How well do first-principles methods describe B2 LuIr?

Formation energy: expt.: -171 kJ/mol, or -0.886 eV/atom (formation enthalpy, 298 K, high temperature calorimetry) | calculated: PBE0 -1.037 eV/atom; DFT (LDA) -0.917 eV/atom; revPBE+D3 -0.885 eV/atom; r2SCAN+D3 -1.021 eV/atom; DFT (r2SCAN) -1.013 eV/atom; r2SCAN0 -1.138 eV/atom; r2SCAN, corrected for spin-orbit coupling -1.007 eV/atom; OFR2 -0.951 eV/atom; RPBE -0.871 eV/atom; hybrid DFT (HSE06) -1.01 eV/atom; DFT-PBE -0.889 eV/atom; BEEF-vdW, with its ensemble's spread -0.915 eV/atom; PET-OMat (a learned potential that was trained on PBE), at its own relaxed structure and not DFT's -0.967 eV/atom; DFT-PBEsol -0.874 eV/atom
Debye temperature: expt.: 254.7 K (cubic, CsCl type, calorimetric, relaxation calorimetry) | calculated: SevenNet-0 (machine-learned potential) 176.1 K; DFT (r2SCAN) 224 K
Volume: expt.: 18.46 Å³/atom (diffraction); 18.50 Å³/atom (diffraction) | calculated: DFT (r2SCAN) 18.55 Å³/atom; optB88-vdW 18.84 Å³/atom; HSE06+D3 17.84 Å³/atom; PBE0 18.68 Å³/atom; HSEsol 18.17 Å³/atom; B3LYP 19.42 Å³/atom; DFT-PBEsol 18.22 Å³/atom; MACE-MPA-0 (a learned potential that was trained on PBE), at its own relaxed structure and not DFT's 18.88 Å³/atom; BEEF-vdW 19.19 Å³/atom; r2SCAN+D4 18.37 Å³/atom; hybrid DFT (HSE06) 18.68 Å³/atom; r2SCAN+D3 18.29 Å³/atom; DFT (LDA) 17.68 Å³/atom; DFT-PBE 18.96 Å³/atom
Lattice constant a: expt.: 3.33 Å (CsCl type); 3.332 Å (diffraction) | calculated: revPBE 3.379 Å; r2SCANh 3.335 Å; PBE0 3.343 Å; DFT (LDA) 3.281 Å; rev-vdW-DF2 3.336 Å; HSE06+D3 3.292 Å; AM05 3.312 Å; HSEsol 3.312 Å; revPBE+D3 3.311 Å; DFT-PBEsol 3.315 Å; vdW-DF-cx 3.317 Å; DFT-PBE 3.36 Å; hybrid DFT (HSE06) 3.343 Å; DFT (r2SCAN) 3.342 Å